According to r2SCAN+U, Ti8O11 [P1] has a net magnetization of 0.11 μ_B/atom.
At the TASK level, Li3BeF5 [Pmn21] shows a computed offset of the lowest direct gap above the band gap from the TASK meta-GGA of 0.02 eV.
According to HSE06, Sr2(NO3)(OH)3 [P-62m] has a computed Eg of 4.97 eV.
According to r2SCAN+D4, wurtzite-derived Zn3MoN4 has a ΔEf of -0.41 eV atom⁻¹.
According to PBE, CaIrF7 [C2/m] has a computed Eg^dir of 0.12 eV.
According to r2SCAN+U, AgMoO2F4 [P1] has a maximum local magnetic moment of 0.53 μ_B, a magnetisation μ0M of 0.00 T and a lowest energy among non-FM spin configurations, referenced to FM of -12 meV per magnetic atom.
According to r2SCAN, Ti6Ni7 [R-3m] has a mass per unit volume of 6.87 g/cc, an E_compound − E_competing phases of 50 meV/atom, an atomization energy per atom of 5.03 eV atom⁻¹ and a density of states at the Fermi energy of 0.88 per eV per atom.
At the HSE06 level, RbYS4 [P4/nbm] shows a computed Eg of 2.01 eV.
According to r2SCAN, RbMn4AsSe3 [Amm2] has a mass per unit volume of 3.97 g/cc and an atomization energy per atom of 3.59 eV atom⁻¹.
According to r2SCAN, AgMnF3 [R-3c] has a ΔEf of -2.20 eV atom⁻¹.
At the r2SCAN+U level, NaFeO2 [Pmc2_1] shows a net magnetization of 0.00 μ_B/atom. In experiments on NaFeO2 (R-3m), the saturation moment per atom is 1.25 μB (in a saturating field, pulsed-field magnetization to 25 T).
According to RPBE, Hf7Sn3O20 [Pc] (compare: mixture) has a GGA-RPBE energy gap of 3.11 eV.
According to r2SCAN with spin-orbit coupling, Cs4Li2In2Pb7 [C2] has a VB-edge spin splitting Δv from r2SCAN of 77 meV, a spin splitting at the bottom of the conduction band with the r2SCAN meta-GGA of 45 meV, a r²SCAN conduction-band-edge Rashba constant of 0.63 eV Å, a uniaxial spin fraction at the CB edge (r2SCAN) of 90 % and an overall uniaxial spin fraction at the conduction band minimum in r²SCAN of 55 %.
According to PBE, Cs5GdTe4 [Pmmn] has a mass per unit volume of 3.58 g/cc, an E_compound − E_competing phases of 38 meV/atom and an atomization energy per atom of 2.85 eV atom⁻¹.
At the r2SCAN+U level, Bi2AlCrO6 [R3] shows a cell volume per atom of 11.6 Å3/atom.
At the r2SCAN level, FeNiP4 [P21] shows a mass per unit volume of 5.00 g/cc and an atomization energy per atom of 4.22 eV atom⁻¹.
According to r2SCAN, ferrite (Fe) has a ΔEf of 0.00 eV atom⁻¹.
According to r2SCAN+U, AlMoO3 [R32] has a maximum local magnetic moment of 1.59 μ_B, a magnetisation μ0M of 0.00 T and a lowest energy among non-FM spin configurations, referenced to FM of -413 meV per magnetic atom.
At the r2SCAN level, La2Co [P-3m1] shows a computed Eg of 0.00 eV.
According to a learned potential, which relaxed it where DFT didn't, Ta2Ni3Pt [P4mm] has an average atomic volume at the MLIP-relaxed geometry of 13.73 Å3/atom, a MLIP formation energy of the MLIP-relaxed structure of -0.421 eV atom⁻¹ and a ML-potential energy above competing phases at the potential's own optimised structure of 27 meV/atom.
At the r2SCAN level, cubic YbF2 shows a cell volume per atom of 14.2 Å3/atom.
According to PBE, Nb5S8 [R3m] has a maximum local magnetic moment of 0.58 μ_B, a magnetisation μ0M of 0.05 T, a Fermi-level spin polarization magnitude of 96 % and a lowest energy among non-FM spin configurations, referenced to FM of 6 meV per magnetic atom.
At the r2SCAN level, Na2Cu(OH)4 [P2_1/c] shows a maximum local magnetic moment of 0.66 μ_B, a magnetisation μ0M of 0.00 T and a lowest energy among non-FM spin configurations, referenced to FM of -7 meV per magnetic atom.
According to r2SCAN, Mg2Ru5Sb3 [R-3m] has a cell volume per atom of 15.6 Å3/atom.
According to r2SCAN+rVV10, Mn3Rh4Bi [I4/mmm] has a net magnetization of 1.76 μ_B/atom.
According to G0W0 from r2SCAN, cubic TiSnO3 has a minimum direct gap from r²SCAN-based G₀W₀ of 2.33 eV and a lowest direct bandgap relative to the fundamental bandgap (one-shot GW from r2SCAN) of 0.05 eV.
According to HSE06+D3, ordered WBr1.5Cl1.5 [P-62m] has a computed Eg of 2.27 eV.
At the r2SCAN level, LiPb2NbO5 [P4mm] shows a ΔEf of -2.06 eV atom⁻¹.
At the r2SCAN level, Ge5As4 [C2/m] shows a bulk modulus B0 of 22 GPa.
At the r2SCAN+D4 level, LaAlCO [P4/nmm] shows a ΔEf of -1.65 eV atom⁻¹.
According to r2SCAN, MnPtBe [P4/nmm] has a mass per unit volume of 10.42 g/cc, an E_compound − E_competing phases of 125 meV/atom, an atomization energy per atom of 4.75 eV atom⁻¹ and a density of states at the Fermi energy of 0.35 per eV per atom.
According to r2SCAN, Ca2BN2(N3) [Pmmm] has a net magnetization of 0.00 μ_B/atom.